{"compound": "SrTiO3", "space_group": "P6_3/mmc", "system": "neutral strontium monovacancy (V(Sr)) (9-fold site), 30-atom host supercell", "method": "r²SCAN", "maximum atom-resolved spin moment [μ_B]": 0.303}
{"compound": "FeNiI4", "system": "2D sheet", "method": "GGA-PBE", "remark": "doubtful: the moment doesn't fit the electron count, so bands are partly filled on this k-mesh", "maximum atom-resolved spin moment [μ_B]": 3.251}
{"compound": "Na2ReI6", "space_group": "R-3", "system": "2D sheet, layer number N = 1", "method": "rev-vdW-DF2", "maximum atom-resolved spin moment [μ_B]": 2.314}
{"compound": "rutile NiF2", "method": "LDA", "maximum atom-resolved spin moment [μ_B]": 1.557, "expt.": "ordered moment = 2 μB (rutile, for Ni)"}
{"compound": "(010)-oriented CrF2 surface", "space_group": "P2_1/c", "system": "t_film = 6.9 Å", "method": "GGA-PBEsol", "maximum atom-resolved spin moment [μ_B]": 3.056}
{"compound": "WMoS4", "space_group": "P-3m1", "system": "bismuth substitutional on molybdenum (Bi(Mo)), 1-in-8 replacement", "method": "LDA", "maximum atom-resolved spin moment [μ_B]": 0.159}
{"compound": "InSb", "space_group": "P3m1", "system": "neutral indium monovacancy (V(In)), 36-atom host supercell", "method": "HSE", "maximum atom-resolved spin moment [μ_B]": 0.066}
{"compound": "(100)-oriented CuCrF4 surface", "space_group": "Cmmm", "system": "t_film = 10.1 Å", "method": "GGA-PBE", "maximum atom-resolved spin moment [μ_B]": 2.826}
{"compound": "RbMnSb", "space_group": "P4/nmm", "system": "biaxially strained by -1.5% in the ordered crystal's own (001) plane", "method": "GGA-PBE", "maximum atom-resolved spin moment [μ_B]": 4.102, "expt.": "unstrained RbMnSb (P4/nmm): ordered moment = 4.22 μB (powder, for Mn, 9.9 K, neutron diffraction)"}
{"compound": "(001)-oriented Li2CrO3 surface", "space_group": "C2/c", "system": "t_film = 9.3 Å", "method": "GGA-PBE", "maximum atom-resolved spin moment [μ_B]": 1.927}
{"compound": "Li2TaNbO6", "space_group": "R3", "system": "tungsten substitutional on niobium (W(Nb)), 1-in-4 replacement", "method": "GGA-PBEsol", "remark": "doubtful", "maximum atom-resolved spin moment [μ_B]": 0.589}
{"compound": "Rb3Cr2Cl9", "space_group": "P6_3/mmc", "system": "tungsten substitutional on chromium (W(Cr)), 1-in-4 replacement", "method": "HSE", "maximum atom-resolved spin moment [μ_B]": 2.946}